DFT results

Within optB88-vdW//rev-vdW-DF2, NiSi(100) [Pnma] (outer planes as cut: Si/Ni/Ni/Si at depths of 0.0/0.9/1.0/1.9 Å, axes: 5.2 × 3.4 × 5.6 Å) (remark: not checked against measurements) is found to have a work function Φ of 5.04 eV. When NiSi (Pnma) is measured, the work function is 4.82 eV.
Ti5Si3(10-11) [P63/mcm] (outer planes as cut: Si/Ti/TiSi/Ti at depths of 0.0/0.1/0.4/0.8 Å) was studied in r²SCAN+rVV10//rev-vdW-DF2 (remark: not checked against measurements), where its work function Φ equals 3.81 eV. As measured, Ti5Si3 (P63/mcm) has a work function of 3.71 eV.
Cu(111) [Fm-3m] (without surface reconstruction) was studied in DFT-PBEsol (remark: not checked against measurements), where its work function Φ equals 4.92 eV. When it is measured, the work function is 4.94 eV (fcc, (111) face, photoemission spectral width with He I).
Within rev-vdW-DF2, PtSi(102) [Pnma] (outer planes as cut: Pt/Si/Pt/Pt at depths of 0.0/0.1/0.7/1.3 Å, axes: 5.7 × 3.6 × 6.0 Å) (remark: not checked against measurements) is found to have a work function Φ of 4.85 eV. When PtSi (Pnma) is measured, the work function is 4.97 eV.
IrSi(101) [Pnma] (outer planes as cut: Si/Si/Ir2/Ir at depths of 0.0/0.5/0.7/2.4 Å, axes: 5.6 × 3.3 × 6.3 Å) was studied in rev-vdW-DF2 (remark: not checked against measurements), where its work function Φ equals 5.25 eV. In the lab, IrSi (Pnma) shows a work function of 5.08 eV (photoemission in UHV).
Mo(750) [Im-3m] (unreconstructed (110) vicinal) was studied in r²SCAN+rVV10 on rescaled PBEsol geometries (remark: not checked against measurements), where its work function Φ equals 4.45 eV. Experiment gives Mo (Im-3m) a work function of 4.55 eV (zero-temperature intercept of linear fit in T).
Within RPBE//rev-vdW-DF2, CoSi2(100) [Fm-3m] (outer planes as cut: Co/Si2/Co/Si2 at depths of 0.0/1.3/2.7/4.0 Å) (remark: not checked against measurements) is found to have a work function Φ of 3.77 eV. In the lab, CoSi2 (Fm-3m) shows a work function of 4.62 eV (polycrystal).
Within RPBE, Ni-doped Ir(111) with 0.25 ML Ni substituted in the surface layer (remark: the added element's arrangement is assumed) is found to have a work function Φ of 5.23 eV.
Rh(211) [Fm-3m] was studied in r²SCAN+rVV10//rev-vdW-DF2 (remark: not checked against measurements), where its work function Φ equals 4.90 eV. Experiment gives Rh (Fm-3m) a work function of 4.65 eV.
WAl5(10-11) [P6322] (outer planes as cut: Al/Al/W/Al at depths of 0.0/0.3/0.6/1.0 Å) was studied in rev-vdW-DF2 (remark: not checked against measurements), where its work function Φ equals 4.30 eV.
ZrSi2(110) [Cmcm] (outer planes as cut: Si/Si/Zr/Zr at depths of 0.0/0.7/1.2/2.0 Å, axes: 3.7 × 14.8 × 3.7 Å) was studied in rev-vdW-DF2 (remark: not checked against measurements), where its work function Φ equals 4.98 eV. Experimentally, ZrSi2 (Cmcm) has a work function of 3.95 eV.
The (5 5 -1) facet of RuAl [Pm-3m] (miscut from (110), not reconstructed, second most favorable edge in PBEsol at the middle of the chemical potential range, most undercoordinated atom Ru with 7 neighbors, 0.5 Al atoms per period short of the bulk-plus-terrace count) was studied in r²SCAN+rVV10 on rescaled PBEsol geometries (remark: not checked against measurements; run without spin, though a magnetic state lies lower), where its work function Φ equals 4.84 eV.